formula	symmetry	measured	functional	result
hexagonal germanium(II) iodide	P6₃mc	GeI2 (P-3m1): band gap = 2.59 eV (optical measurement)	HSE06 hybrid DFT	calculated minimum direct band gap 2.62 eV
cubic BiCuBa₂	Fm3̄m	-	HSE06 hybrid DFT	calculated minimum direct band gap 0.94 eV; density 6.20 g/cc; formation energy with respect to competing phases 111 meV per atom
orthorhombic lanthanum oxycyanamide	Cmce	-	HSE06 hybrid DFT	calculated minimum direct band gap 4.94 eV
Ba2CrSe2Br2	I4/mmm	-	HSE06 hybrid DFT	calculated minimum direct band gap 2.24 eV